Calculations on Ga2AlAs3 [Imm2] (+1% uniaxial strain along [010]) with PET-OMAD-S (machine-learned potential) (remark: without LO-TO splitting) yield a highest Γ-point phonon frequency of 344 1/cm.

Calculations on CoCu2 [P-3m1] with PET-OMat-S (machine-learned potential) yield a modulus of rigidity (Hill average) of 62.06 GPa, a Young's modulus (Voigt–Reuss–Hill average) of 164.5 GPa, a stiffness matrix element C11 of 273.4 GPa, a stiffness matrix element C12 of 123.1 GPa, a stiffness matrix element C13 of 86.18 GPa and a stiffness matrix element C33 of 274.1 GPa.

With DFT (PBEsol), we obtain for B2 FeRh a density of states within about 0.2 eV of the Fermi energy of 1.022 states/eV per atom, a ⟨v_F⟩ of 3.065 10⁵ m/s, a spin polarization near the Fermi level of -74.95 %, a modulus of rigidity (Hill average) of 86.36 GPa, a Young's modulus (Voigt–Reuss–Hill average) of 230.1 GPa and a stiffness matrix element C11 of 294.3 GPa. In experiments on FeRh (Pm-3m), the Young's modulus is 170 GPa (measured Young's modulus).

With PET-OMat-S (machine-learned potential), we obtain for Ni3B [Pnma] (-2.4% uniaxial strain along [010]) a volume of 9.3 Å³ per atom. Measurements on unstrained Ni3B (Pnma) find a volume of 9.48 Å³/atom (293 K, diffraction).

With PET-OMat-S (machine-learned potential), we obtain for Ta5C2N3 [R-3m] a lowest q = 0 optical phonon frequency ν_opt (minus sign if imaginary) of 53.83 1/cm.

Calculations on 2H-Ag (-2% biaxial strain in the (0001) plane) with DFT-LDA yield a strain perpendicular to the (0001) plane of 1.791 %.

Calculations on SnGe3HfSiN8 [Pm] (+0.75% uniaxial strain along [100]) with PBE0@PBE (remark: doubtful: the step to a band edge, which was taken from another method's bands, may not hold here) yield a theoretical band gap of 3.43 eV.

Calculations on TaP [P-6m2] with DFT (PBE) yield a volume of 15.9 Å³ per atom.

Calculations on GeSi3O8 [Fmm2] (at 12 GPa) with r2SCAN meta-GGA (remark: doubtful) yield an orientationally averaged effective hole mass (harmonic average) of 1.944 m_e.

With MACE-MPA-0 (machine-learned potential), we obtain for In2AsSb [P-4m2] (remark: without LO-TO splitting) a highest Γ-point phonon frequency of 194 1/cm.

With PBE+D3(BJ), we obtain for W3MoS2Se6 [Pm] (+3% uniaxial strain along [010], other dimensions held) a theoretical direct gap E_g,dir of 1.264 eV.

With DFT (PBEsol), we obtain for CrPO5 [P4/n] a formation energy per atom of -2.02 eV per atom.

With DFT (PBEsol), we obtain for Mg4SnSiO8 [P3m1] a formation energy per atom of -2.51 eV per atom.

With GW (G₀W₀@PBE), we obtain for zincblende SiGe [F-43m] a theoretical band gap of 1.05 eV. In experiments on Si0.5Ge0.5 (alloy, amorphous), the optical gap is 1.43 eV (film, hydrogenated a-Si,Ge:H, about 50 at.% Ge, magnetron sputtered, Tauc plot).

With DFT (PBEsol), we obtain for In3Al3PSb5 [Pm] a volume of 30.1 Å³ per atom.

With MACE-MPA-0 (machine-learned potential), we obtain for Mo3Nb2Cr3N8 [Pm] (remark: not the ground state; doubtful: it relaxed to a cell whose proportions differ from the given one's by over 8%) a formation energy per atom of -0.48 eV per atom.